Crystal, Symmetry, Functional, Remark, Average volume per atom [Å³/atom], measured
rhombohedral KIO3, -, r²SCANh, -, 17.8, KIO3 (P1): volume = 17.78 Å³/atom (diffraction)
zircon-type ScPO4, -, HSE06, -, 10.5, volume = 10.43 Å³/atom (diffraction)
TbB2, P6/mmm, r²SCAN+D4, -, 12.2, volume = 12.20 Å³/atom (diffraction)
Ba3InS4Cl, I4/mcm, PBEsol, -, 27.1, "volume = 27.93 Å³/atom (296 K, diffraction)"
spinel Ti2LiO4, -, PBEsol, -, 10.4, volume = 10.55 Å³/atom (diffraction)
delafossite CuInO2, R-3m, vdW-DF2, -, 15.1, volume = 13.60 Å³/atom (diffraction)
LiCrGe2O6, P21/c, BEEF-vdW, -, 11.3, "volume = 10.79 Å³/atom (295 K, diffraction)"
KEuSiS4, P21, optB86b-vdW, -, 24.7, "volume = 24.64 Å³/atom (170 K, diffraction)"
aragonite-type PbCO3, -, r²SCAN, -, 13.5, volume = 13.54 Å³/atom (diffraction)
hcp Tm, No. 194, r²SCAN, -, 30.6, volume = 30.27 Å³/atom (diffraction)
KB6 (potassium boride), No. 221, PBE+D3, -, 10.5, -
spinel Cr2MgO4, -, PBE, -, 10.5, "volume = 10.32 Å³/atom (293 K, diffraction)"
blue vitriol (CuSO4·5H2O), -, RPBE, it relaxed far from the starting structure, 11.3, volume = 8.72 Å³/atom (diffraction)
bismuthinite (Bi2S3), Pnma, AM05, -, 25.0, volume = 25.36 Å³/atom (diffraction)
InN (indium nitride), -, AM05, -, 15.5, volume = 15.39 Å³/atom (diffraction)
double perovskite NbGdBa2O6, No. 87, RPBE, -, 16.1, volume = 15.33 Å³/atom (diffraction)
galena (PbS), -, r²SCAN-L, -, 26.8, "volume = 26.06 Å³/atom (250 K, diffraction)"
alpha-GaF3, -, r²SCAN, -, 11.5, "volume = 11.77 Å³/atom (293 K, diffraction)"
Ca2N, R-3m, vdW-DF3-opt2, -, 23.2, "volume = 24.02 Å³/atom (298 K, diffraction)"
jeppeite (Ti6K2O13), -, SCAN, -, 12.6, volume = 12.73 Å³/atom (diffraction)
Ca4LaO(BO3)3, Cm, PBE+D3, -, 12.9, volume = 13.01 Å³/atom (diffraction)
TlBiS2 (thallium bismuth sulfide), No. 166, r²SCAN, -, 27.4, "volume = 26.59 Å³/atom (295 K, diffraction)"
LiCuVO4 (lithium copper vanadium oxide), No. 74, BLYP, it relaxed far from the starting structure, 12.7, volume = 10.26 Å³/atom (diffraction)
tetragonal WSi2, -, r²SCAN-L, -, 13.5, volume = 13.48 Å³/atom (diffraction)
A-type Pr2O3, No. 164, PBE0, -, 15.9, Pr2O3 (P321): volume = 15.40 Å³/atom (diffraction)
LaSbS2Br2, No. 14, PBE, -, 30.9, volume = 28.48 Å³/atom (diffraction)
α-SnS, No. 62, vdW-DF-cx, -, 23.7, volume = 24.19 Å³/atom (diffraction)
YNaTe4O10, No. 133, HSE06, -, 17.1, "volume = 16.82 Å³/atom (298 K, diffraction)"
Co2TiSi (cobalt titanium silicide), No. 225, OFR2, -, 11.6, -
LBO (LiB3O5), -, LDA, -, 8.6, "volume = 8.98 Å³/atom (123 K, diffraction)"
intermetallic MoPt, No. 51, LDA, -, 14.6, -
Al2Mn3Si3O12, No. 230, PBEsol, -, 9.8, "volume = 9.77 Å³/atom (103 K, diffraction)"